{"formula": "B2 MnNi", "xc": "r2SCAN", "formation energy [eV/atom]": -0.3}
{"formula": "FeB-type LaCu", "xc": "r2SCAN", "density [g/cm³]": 6.81, "energy above competing phases [meV/atom]": -9, "states at Fermi level [per eV per atom]": 0.55}
{"formula": "AgCrSe2", "sg": "R3m", "xc": "HSE06", "computed band gap [eV]": 1.2, "experiment": "band gap 0.5 eV (ordered layered phase, single crystal, optical conductivity from reflectivity)"}
{"formula": "MgZn7O8", "sg": "Cm", "xc": "r2SCAN", "density [g/cm³]": 5.36, "energy above competing phases [meV/atom]": 12, "cohesive energy [eV/atom]": 3.96}
{"formula": "AgGa5S8", "sg": "P-42m", "xc": "HSE06", "computed least direct gap [eV]": 2.58, "density [g/cm³]": 3.82, "energy above competing phases [meV/atom]": 5}
{"formula": "Bi2SbTe3", "sg": "P-3m1", "xc": "r²SCAN+rVV10", "magnetic moment [μB/atom]": 0.0}
{"formula": "Zn4SeS3", "sg": "I-42m", "xc": "r2SCAN", "bulk modulus [GPa]": 75}
{"formula": "KSr4(BO3)3", "sg": "Ama2", "xc": "diffusion Monte Carlo on cohesion (with LDA's fixed nodes, against r²SCAN)", "correction by diffusion Monte Carlo to the cohesive energy [eV per atom]": -0.08}
{"formula": "TaB", "sg": "Cmcm", "case": "(150) surface", "xc": "PBEsol", "work function [eV]": 4.7, "experiment": "TaB (Cmcm): work function 2.9 eV"}
{"formula": "Ca2PH", "sg": "R-3m", "xc": "the RPA on formation and cohesion (on r²SCAN's orbitals)", "formation energy by the RPA [eV per atom]": -0.89, "cohesive energy by the RPA [eV per atom]": 3.09}
{"formula": "Ti5Ga3", "sg": "P63/mcm", "case": "no spin", "xc": "r2SCAN", "volume [Å³/atom]": 16, "experiment": "Ti5Ga3 (P63/mcm): volume 16.55 Å³/atom (diffraction)"}
{"formula": "SrCaGe", "sg": "Pnma", "case": "(100) surface", "xc": "r2SCAN", "surface energy [J/m2]": 0.7}
{"formula": "Nb3Ir", "sg": "Pm-3n", "xc": "r2SCAN", "energy given off on taking up H2 [eV per molecule]": 0.49, "mass that the first step takes up as H2 [%]": 0.86}
{"formula": "Li2HfWO6", "sg": "R3", "xc": "r2SCAN", "bulk modulus [GPa]": 127}
{"formula": "V3Ga2N", "sg": "P4132", "xc": "r2SCAN", "bulk modulus [GPa]": 215}
{"formula": "Li2SrP2", "sg": "I4/mmm", "xc": "HSEsol", "computed least direct gap [eV]": 1.23, "computed band gap with spin-orbit coupling [eV]": 0.54, "density [g/cm³]": 3.03, "energy above competing phases [meV/atom]": -16}
{"formula": "BiNi2ScO6", "sg": "R3", "xc": "r²SCAN+DMFT at 600 K, paramagnetic", "largest instantaneous local moment along one axis by DMFT [μB]": 1.89, "paramagnet's largest lasting local moment along one axis by DMFT [μB]": 1.85, "paramagnet's gap by DMFT [eV]": 1.2}
{"formula": "Hf3Ni7 (1-11) surface", "sg": "P-1", "case": "no spin", "xc": "r2SCAN", "surface energy [J/m2]": 2.4}
{"formula": "LaCu4Al", "sg": "Cmmm", "xc": "r2SCAN", "magnetic moment [μB/atom]": 0.0}
{"formula": "ScAlTe3", "sg": "Cmc21", "xc": "a photovoltaic cell's simulation (drift-diffusion, with HSE06's gap and AMSET on r²SCAN's bands)", "cell efficiency under the laser at 520 nm [%]": 24.5, "fill factor under the laser at 520 nm [%]": 79, "short-circuit current per watt under the laser at 520 nm [mA/W]": 412, "open-circuit voltage under the laser at 520 nm [V]": 0.75}
{"formula": "orthorhombic YNiO3", "case": "double counting: following, bands: pbesol, kelvin: 600", "xc": "PBEsol+DMFT at 600 K", "magnetic ions' share of the states at the poorer edge of the gap by DMFT, taken as 0 if there is no gap or a wide band sets it [%]": 9}
{"formula": "SrZn2O3", "sg": "Immm", "xc": "HSE06", "computed band gap [eV]": 3.0}
{"formula": "Heusler Co2ZrSn", "sg": "Fm-3m", "case": "(331) surface", "xc": "r2SCAN", "surface energy [J/m2]": 2.2}
{"formula": "ScCu2Si2", "sg": "I4/mmm", "xc": "r2SCAN", "volume [Å³/atom]": 14}
{"formula": "MnFeGa2", "sg": "Pmmm", "xc": "r2SCAN", "formation energy [eV/atom]": -0.2}
{"formula": "KLiSO4 (11-20) surface", "sg": "P31c", "xc": "r²SCAN+rVV10", "surface energy [J/m2]": 0.5}
{"formula": "Sc3TaN4", "sg": "P63/mmc", "xc": "the RPA on the bulk modulus (on r²SCAN's orbitals)", "bulk modulus by the RPA [GPa]": 250}
{"formula": "Ti2CrRh (001) surface", "sg": "P4/mmm", "xc": "r2SCAN", "work function [eV]": 3.9}
{"formula": "Y12Cu5Bi", "sg": "Immm", "xc": "HSE06", "computed band gap [eV]": 0.0}
{"formula": "NaBiSe2", "sg": "R-3m", "xc": "r²SCAN+rVV10", "bulk modulus [GPa]": 41}
{"formula": "ZrCrSi", "sg": "Pnma", "xc": "r2SCAN", "largest atomic moment [μB]": 2.72, "magnetisation [T]": 0.00, "size of the spin polarisation at Fermi level [%]": 0.00, "lead of parallel spins over the best other order [meV per magnetic atom]": -217}
{"formula": "Nd3Pt8Ga3", "sg": "C2/m", "xc": "r2SCAN", "remark": "4f moments left out", "magnetic moment [μB/atom]": 0.0}